Calculations on the neutral Ti vacancy in Co₉V₂Ti in P4/mmm, No. 123 (periodic cell with 48 atoms) with r2SCAN (remark: doubtful) yield an electronic density of states near the Fermi level (within about 0.4 eV) of 0.731 states/eV per atom, a spin polarization near the Fermi level of -86.10 %, a net spin magnetization integrated over the cell of 29.5 μB and a maximum site-projected spin moment of 1.508 μB.

Calculations on a Cr-for-Mo substitution (next to 2 Mo and 6 V) in Mo₄V₃ in R3̄, No. 148 (1 out of 16) with PBEsol yield an electronic density of states near the Fermi level (within about 0.4 eV) of 0.736 states/eV per atom.

Calculations on the neutral Ti vacancy (site 4 of 4) in In₂ZnTi₉ in P4/mmm, No. 123 (periodic cell with 24 atoms) with HSE06 yield an electronic density of states near the Fermi level (within about 0.4 eV) of 0.886 states/eV per atom.

With LDA, we obtain for the neutral Hf vacancy in TaHfVC₃ in P3m1, No. 156 (periodic cell with 24 atoms) an electronic density of states near the Fermi level (within about 0.4 eV) of 0.354 states/eV per atom.

Calculations on a neutral Pd-on-Te antisite in Pd3Te2 in R32 (35-atom cell) with AM05 yield an electronic density of states near the Fermi level (within about 0.4 eV) of 0.508 states/eV per atom.

With HSE06, we obtain for a neutral Si vacancy (3-fold site) in YAlSi2 in P-3m1 (32-atom cell) (remark: doubtful) an electronic density of states near the Fermi level (within about 0.4 eV) of 0.191 states/eV per atom.

With HISS, we obtain for Ta2W4CN5 in P3m1 an electronic density of states near the Fermi level (within about 0.4 eV) of 0.275 states/eV per atom.

Calculations on a P-for-Bi substitution in Bi₂YLa in R3̄m, No. 166 (1 out of 14) with HSE06 yield an electronic density of states near the Fermi level (within about 0.4 eV) of 0.114 states/eV per atom.

With PBEsol, we obtain for Cu12As4PS15 in Cm an electronic density of states near the Fermi level (within about 0.4 eV) of 0.281 states/eV per atom.

With r2SCAN+D3(BJ), we obtain for In₅ZnCa in P4/mmm, No. 123 an electronic density of states near the Fermi level (within about 0.4 eV) of 0.382 states/eV per atom.

With HISS, we obtain for an Ag-for-Au substitution in AuBa₂ in P3̄m1, No. 164 (1 out of 9) an electronic density of states near the Fermi level (within about 0.4 eV) of 0.747 states/eV per atom.

With optPBE-vdW, we obtain for Si₄CGe₃ in P3m1, No. 156 an electronic density of states near the Fermi level (within about 0.4 eV) of 0.114 states/eV per atom.

Calculations on the neutral N vacancy in MoTa₅N₆ in P6̄, No. 174 (periodic cell with 36 atoms) with r2SCAN+D3(BJ) yield an electronic density of states near the Fermi level (within about 0.4 eV) of 0.242 states/eV per atom.

With optB88-vdW, we obtain for PtPd₁₅Ge₈Si₈ in I4mm, No. 107 an electronic density of states near the Fermi level (within about 0.4 eV) of 0.268 states/eV per atom.

With OFR2, we obtain for AlSr₃O in Pm3̄m, No. 221 an electronic density of states near the Fermi level (within about 0.4 eV) of 0.690 states/eV per atom.

Calculations on a P-for-N substitution (next to 6 Ta) in NbTa₂CN₂ in P3m1, No. 156 (1 out of 8) with MS-PBEl yield an electronic density of states near the Fermi level (within about 0.4 eV) of 0.417 states/eV per atom.

Calculations on WV₆O₁₂ in R3̄, No. 148 with r2SCAN+D3(BJ)-ATM yield an electronic density of states near the Fermi level (within about 0.4 eV) of 0.297 states/eV per atom, a spin polarization near the Fermi level of 99.88 % and a maximum site-projected spin moment of 1.597 μB.

With r2SCAN, we obtain for MoHfAs in P31m, No. 157 an electronic density of states near the Fermi level (within about 0.4 eV) of 0.404 states/eV per atom.

Calculations on a Sb-for-W substitution (site 2 of 3) in W₃TaN₄ in Pmm2, No. 25 (1 out of 12) with r2SCAN yield an electronic density of states near the Fermi level (within about 0.4 eV) of 0.325 states/eV per atom.

Calculations on an As-for-Ge substitution in Ga₃PtMg₃Ge₂ in P6̄2m, No. 189 (dopant: As, 25%) with HSE06 yield an electronic density of states near the Fermi level (within about 0.4 eV) of 0.145 states/eV per atom.

With r2SCAN, we obtain for an Ag-for-Pt substitution (site 3 of 3) in Pd₃Pt₃Y₂ in Pmmm, No. 47 (1 out of 12) an electronic density of states near the Fermi level (within about 0.4 eV) of 0.548 states/eV per atom.

Calculations on Mn substituting for V (next to 3 Ge and 7 Si) in V2Mo2Ge3Si5 in Amm2 (1 in 6) with HSE12 yield an electronic density of states near the Fermi level (within about 0.4 eV) of 0.229 states/eV per atom.

With r2SCAN, we obtain for Sb₄SeTe₅ in Imm2, No. 44 an electronic density of states near the Fermi level (within about 0.4 eV) of 0.578 states/eV per atom.

Calculations on Hg substituting for Al in NiAs-type AlAs in P63/mmc (1 in 18) with PBEsol yield an electronic density of states near the Fermi level (within about 0.4 eV) of 0.241 states/eV per atom.

With r2SCAN, we obtain for an Y-for-Sc substitution in Ni₂Sc in Fd3̄m, No. 227 (1 out of 8) (remark: doubtful: the average over energy may be far from the value at the Fermi level itself, and can even change the other way) an electronic density of states near the Fermi level (within about 0.4 eV) of 0.755 states/eV per atom.

Calculations on Cu substituting for Ni in RuCoNi2Si8 in Fmmm (1 in 4) with r2SCAN yield an electronic density of states near the Fermi level (within about 0.4 eV) of 0.244 states/eV per atom.

With HISS, we obtain for Cd substituting for Zn (site 1 of 2) in Zn in R-3m (8.33% Cd) (remark: doubtful: the result may owe much to the strain of another method's geometry) an electronic density of states near the Fermi level (within about 0.4 eV) of 0.172 states/eV per atom.

With r2SCAN, we obtain for the neutral Nb vacancy (12-fold site) in IrRu₅Nb₄ in P1̄, No. 2 (periodic cell with 30 atoms) an electronic density of states near the Fermi level (within about 0.4 eV) of 0.674 states/eV per atom.

Calculations on Li substituting for Si in HfNi2Si2 in I4/mmm (25% Li) with HISS yield an electronic density of states near the Fermi level (within about 0.4 eV) of 0.418 states/eV per atom.

Calculations on CoMn₃V₂Si₂ in R3m, No. 160 with PBEsol (remark: doubtful: the average over energy may be far from the value at the Fermi level itself, and can even change the other way) yield an electronic density of states near the Fermi level (within about 0.4 eV) of 0.538 states/eV per atom.

With HSEsol, we obtain for neutral antisite Cu on the Ag sublattice in InCu₄Ag in F4̄3m, No. 216 (periodic cell with 24 atoms) an electronic density of states near the Fermi level (within about 0.4 eV) of 0.282 states/eV per atom.

Calculations on cobalt in Fm3̄m, No. 225 with PBEsol yield an electronic density of states near the Fermi level (within about 0.4 eV) of 1.146 states/eV per atom, a spin polarization near the Fermi level of -61.00 % and a maximum site-projected spin moment of 1.612 μB. As measured, Co (cubic close-packed (fcc), nanocrystalline, Fm-3m) has an ordered moment of 1.8 μB (film, 21.6 nm, for Co, 300 K, SQUID magnetometry).